Calculated properties

Ge1 Pt2 Si1(010) surface (P21/m, monoclinic), film thickness 5.5 Å
functional: PET-OMat-S (machine-learned potential)
surface energy σ: 1.16 J/m2

wurtzite SnC (P63mc), (11-20) surface, 5.3 Å film, hydrogen-capped
functional: HSE06@PBE
CBM depth below vacuum: 1.68 eV

rocksalt caesium fluoride
functional: PBEsol
unit-cell parameter a: 5.944 Å
observed: a = 6.01 Å (cF8)

Hf3 N4 Zr1 (Pm-3m, cubic)
functional: PBEsol
unit-cell parameter a: 4.511 Å

Al1 Ga1 P2 (Pm, monoclinic), neutral Ga monovacancy (V_Ga) (site 3 of 3), 24 atoms per supercell
functional: RPBE
remark: doubtful
cell spin magnetic moment: 0.026 Bohr magnetons
maximum atom-resolved spin moment: 0.006 Bohr magnetons

germanium(II) sulfide(11-20) surface (R3m, rhombohedral), film thickness 5.6 Å
functional: PBEsol
IP: 4.65 eV
observed: GeS (orthorhombic (GeS-type, Pnma)): ionisation energy 5.7 eV (photoemission)

CrNbO4 (I-4m2)
functional: AM05
mean density of states in a window of roughly ±0.2 eV centred on EF: 0.136 states/eV per atom
spin polarization around the Fermi energy: 69.63 %
maximum atom-resolved spin moment: 2.677 Bohr magnetons

lanthanum yttriate (C2/m, monoclinic)
functional: PBEsol
cell volume per atom: 14.7 Å³ per atom

Al1 Ga2 N3 (P3m1, trigonal)
functional: PBE
cell volume per atom: 11.4 Å³ per atom

Al3 As2 Sb1(11-20) surface (P3m1, trigonal), film thickness 8.3 Å
functional: HSE06@PBE
IP: 5.45 eV

scandium trichloride (R-3, rhombohedral), free-standing 2D crystal, 2-layer-thick film
functional: LDA
calculated Eg^dir: 3.700 eV

Br2 Nb1 S1 Se1 (C2/m, monoclinic), free-standing 2D crystal, 1-layer slab
functional: PBE+D3(BJ)
calculated energy band gap: 1.13 eV

CrB-type nickel monoboride, neutral N at an interstitial site (N_i), B-rich case, periodic cell with 24 atoms
functional: PET-OMAD-S (machine-learned potential)
energy of formation: 3.78 eV

S1 Se1 Ti1 (P3m1, trigonal), free-standing 2D crystal, 5-layer-thick film
functional: r2SCAN+D3(BJ)
mean density of states in a window of roughly ±0.2 eV centred on EF: 0.137 states/eV per atom

As1 P1 Ta2(100) surface (Imm2, orthorhombic), film thickness 6.8 Å
functional: PET-OMat-S (machine-learned potential)
surface energy σ: 2.30 J/m2

In1 O4 Sc1 Zn1 (Imma, orthorhombic), neutral In monovacancy (V_In), supercell size: 28 atoms, reference: pure elements
functional: PBE
energy of formation: 7.42 eV

1T-TaS2 (P-3m1)
functional: PET-OMat-S (machine-learned potential)
remark: doubtful: it includes the strain energy of another functional's geometry
E_form: -1.02 eV atom⁻¹
observed: TaS2 (P63/mmc): formation enthalpy -354 kJ/mol (powder, Kubaschewski's thermochemical tables)

Pd2 Sc1 Sn2 Ta1(11-20) surface (R3m, rhombohedral), film thickness 4.5 Å
functional: PBE
calculated Eg^dir: 0.331 eV

Ge2 S1 Te1 (Cm, monoclinic)
functional: PBE
unit-cell parameter a: 7.470 Å
cell parameter along the b axis: 4.031 Å
c-axis lattice parameter: 6.892 Å
volumetric mass density: 5.154 g/cm³
⟨dNN⟩: 2.601 Å
β (conventional cell): 108.8 deg

Hg2 Mg2 Te5 Zn1 (Cm, monoclinic)
functional: PET-OMat-S (machine-learned potential)
shear modulus (VRH average): 13.85 GPa
polycrystalline Young's modulus (Hill): 36.70 GPa
Poisson's ratio (Voigt–Reuss–Hill average): 0.325
polycrystalline P-wave velocity: 3.096 km s⁻¹
isotropic aggregate VS: 1.576 km s⁻¹
Debye temperature (elastic): 161.8 K

Cs2 Pd2 Pt1 S4 (Fmmm, orthorhombic)
functional: PBEsol
effective mass of electrons: 1.41 m_e

Ga1 In1 P2(11-20) surface (P3m1, trigonal), film thickness 8.1 Å
functional: HSE06
CBM depth below vacuum: 3.45 eV

As1 Co1 Mn1 (P-62m, hexagonal)
functional: PBE
volumetric mass density: 8.119 g/cm³
⟨dNN⟩: 2.386 Å
unit-cell parameter a: 6.109 Å
c-axis lattice parameter: 3.584 Å
average bond length from As to its 9 closest atoms: 2.464 Å

4H-SnS2 (P63mc), sheet, 2 layers
functional: PET-OMAD-S+D3(BJ) (machine-learned potential)
cleaving energy: 0.52 J/m2

ferroelectric orthorhombic hafnium dioxide
functional: HSE06@PBE
calculated Eg^dir: 6.581 eV
observed: HfO2 (monoclinic, P21/c): smallest direct gap 5.61 eV (powder, 300 K, diffuse reflectance)

In2 P1 Sb1(11-20) surface (R3m, rhombohedral), film thickness 6.7 Å
functional: RPBE
calculated energy band gap: 0.50 eV

GaAlO3 (R3c), (11-20) surface, 4.9 Å film
functional: RPBE
IP: 6.62 eV

aluminium nitride, free-standing 2D crystal
functional: RPBE
CBM depth below vacuum: 1.54 eV

Ga1 In3 N4 (P63mc, hexagonal), neutral O at an interstitial site (O_i), 32 atoms per supercell
functional: LDA
largest host-atom relaxation distance: 0.577 Å

InI (Cmcm), (010) surface, 6.2 Å film
functional: LDA
surface energy σ: 0.20 J/m2

Al3BiAsSb (P3m1), Pb substituting for Al (next to 1 As and 3 Sb), 1 in 12
functional: r2SCAN
ΔE_sub: 1.55 eV

Ga4 S1 Se2 Te1 (P3m1, trigonal), Si-for-Ga substitution (Si_Ga) (site 3 of 4), 1 out of 16
functional: PBE+D3(BJ)
unit-cell parameter a: 3.823 Å
c-axis lattice parameter: 15.94 Å
average bond length at the dopant site (4 nearest neighbors): 2.400 Å
change in cell volume per atom: -0.751 %